DFT results

compound, space group, theory, V/N [A^3/atom], lab value
WVBa₂O₆, Fm3̄m, r2SCAN+U, 13.3, -
FeMn₃O₄, P222, r2SCAN+U, 13.0, -
B₂O₃, I2₁3, HSE, 43.9, B2O3 (P3121): volume = 9.05 Å³/atom (diffraction)
LiSi₂N₃, Cmc2₁, GGA-PBE, 9.9, -
defect chalcopyrite Ga₂ZnS₄, -, GGA-PBE, 21.6, -
AlMg₂CuSe₄, I4̄, r2SCANh, 23.8, -
W₂Li₃N₄, R3̄m, r²SCAN, 9.1, -
Al₂NiMg, Cmcm, r²SCAN, 15.6, -